Calculated properties

Q: What does r²SCAN+rVV10 give for Sr2Pt (Fm-3m)?
A: The heat of formation is -0.7 eV atom⁻¹.

Q: What does r²SCAN+U give for CaAgMo2O8 (P21)?
A: The calculated bandgap energy is 0.6 eV.

Task: estimate the r2SCAN result for Eu4Hf13N21 (P3) (remark: the magnetic order is undecided).
Answer: total magnetic moment per atom 0.7 μ_B/atom

Task: estimate the r2SCAN result for GaTi32O16 (R3m).
Answer: largest local moment 0.44 Bohr magnetons, magnetization 0.01 T, Fermi-level spin polarization magnitude 4 % and FM stabilisation energy against the most favourable competing order 20 meV per magnetic atom

Q: What does r2SCAN give for the (111) surface plane of B2 LuRh?
A: The surface formation energy is 1.8 J/m^2.

Task: estimate the HSE06 result for MgSn2O5 (Cmcm).
Answer: total magnetic moment per atom 0.0 μ_B/atom

Task: estimate the r2SCAN result for LiCo2Ni2 (P-3m1).
Answer: V/N 11 Å³ per atom

In the lab, SrCu2GeSe4 (orthorhombic, Ama2) shows a density of 5.279 g/cm³ (single crystal, from X-ray cell).
Q: What does r²SCANh give for SrCu2GeSe4 (I-42m)?
A: The calculated smallest direct gap is 1.24 eV, the calculated fundamental gap including spin–orbit effects is 1.24 eV, the mass density is 5.31 g cm⁻³ and the formation energy with respect to competing phases is 47 meV/atom.

Task: estimate the r2SCAN result for K6Ir2O9 (P21/c).
Answer: heat of formation -1.3 eV atom⁻¹

Task: estimate the DD-r²SCANH with spin-orbit coupling result for PbSiO4 (I41/amd).
Answer: bandgap difference (lowest direct − fundamental, DD-r2SCANH) 0.00 eV

Q: What does HSE06+D3 give for PbCd7Cl12F6 (P312)?
A: The total magnetic moment per atom is 0.0 μ_B/atom.

Task: estimate the PET-MAD corrected by r²SCAN, by classical dynamics result for RbYTi2O6 (P4/mmm) (element: O, temperature: 1200, vacancies: 2).
Answer: log₁₀ of the oxygen self-diffusion coefficient (or its upper limit) from molecular dynamics with a DFT-corrected interatomic potential at 1200 K with 2% of O sites vacant -6.88 cm²/s and logarithm of the oxygen ion conductivity (or its upper limit) at 1200 K with 2% vacancies on the oxygen sublattice -1.29 log₁₀ of S/cm

Task: estimate the r2SCAN result for the (110) surface of CuMg2AlTe4 (I-4).
Answer: surface formation energy 0.6 J/m^2

As measured, Na2CuP (Cmcm) has a volume of 20.05 Å³/atom (diffraction).
Task: estimate the r2SCAN result for Na2CuP (Cmcm).
Answer: V/N 19 Å³ per atom

Q: What does r2SCAN give for TaMnSi4 (P4/mmm) (remark: the magnetic order is undecided)?
A: The largest local moment is 1.73 Bohr magnetons, the magnetization is 0.00 T, the Fermi-level spin polarization magnitude is 0.00 % and the FM stabilisation energy against the most favourable competing order is -3 meV per magnetic atom.

Q: What does r2SCAN give for the (312) surface of ZnBe4Te5 (I-4)?
A: The surface formation energy is 0.4 J/m^2.

Q: What does r2SCAN give for the (0001) surface plane of HgHf2Zr2N3 (P63/mmc)?
A: The work function is 4.0 eV.

Task: estimate the two-component LDA result for FeGa7(BAs4O16)(AsO4)5 (C2).
Answer: positron bulk lifetime τ_b 213 ps

Q: What does RPBE give for the (001) surface of CsPd3Se3 (Fmmm) (slab: large) (remark: relaxed again to a c axis 8% longer than its try's)?
A: The DFT-RPBE OH adsorption energy is 1.26 eV, the DFT-RPBE OOH adsorption energy is 4.27 eV and the ΔE_OH* − ΔE_OOH* calculated with RPBE is -3.02 eV.

Q: What does r2SCAN give for the (101) surface of Na5InO4 (Pmmn) (remark: on (101), with the saddle 0.15 eV below the gas)?
A: The activation barrier E_a for dissociative adsorption of H2(g) calculated with the r2SCAN functional is 0 eV.

Task: estimate the r2SCAN result for Heusler LiNi2Ge (Fm-3m) (no spin).
Answer: bulk modulus B 148 GPa

Q: What does r2SCAN give for boron subphosphide (R-3m)?
A: The V/N is 9 Å³ per atom.

Task: estimate the r2SCAN result for ScZr4N (C2/c) (NM calculation).
Answer: heat of formation -0.7 eV atom⁻¹

Task: estimate the r2SCAN result for the (130) surface of MnCo3B2 (Fmm2).
Answer: work function 4.7 eV

Task: estimate the r²SCAN+rVV10 result for K2Nd18Te21 (C2/m) (remark: 4f moments left out).
Answer: total magnetic moment per atom 0.0 μ_B/atom

Task: estimate the HSE06 result for NdAlO3 (R-3c) (remark: 4f levels left out).
Answer: calculated bandgap energy 5.8 eV

Task: estimate the r2SCAN result for the (100) surface plane of ordered Mg0.3Zn0.7F2 (P2/m).
Answer: surface formation energy 0.7 J/m^2

Q: What does r2SCAN give for the Va_O⁰ defect in Ag3ZrO4 (C2/m) (O-rich)?
A: The ΔE_f is 1.4 eV.

Task: estimate the HSE06 result for Tm2BeO4 (Pnma) (remark: 4f levels left out).
Answer: calculated bandgap energy 5.8 eV

Task: estimate the band alignment (HSE06, as a correction to r²SCAN+rVV10) result for the (11-20) surface plane of ordered Ge0.125Si0.875C (P63mc) (against: water).
Answer: HER driving force of conduction-band electrons at pH 7 from HSE06 0.77 eV, band-edge overpotential for oxygen evolution χ(O₂) at pH 7 (HSE06) 1.09 eV and lesser of the H₂ and O₂ evolution margins in neutral water at the lowest-energy facet with the HSE06 hybrid functional 0.77 eV

Q: What does r2SCAN give for the (100) surface plane of Zr2CO (Fd-3m) (remark: on (100), N next to Zr, H to C and Zr)?
A: The energy barrier for NH3 dissociation from the molecularly adsorbed state (r²SCAN) is 0.81 eV and the r²SCAN transition state energy for dissociative chemisorption of NH3 is -0.2 eV.

Q: What does r²SCAN+D4 give for the (101) surface plane of ZnSiO2(OH)2 (C2)?
A: The ionisation energy is 7.8 eV.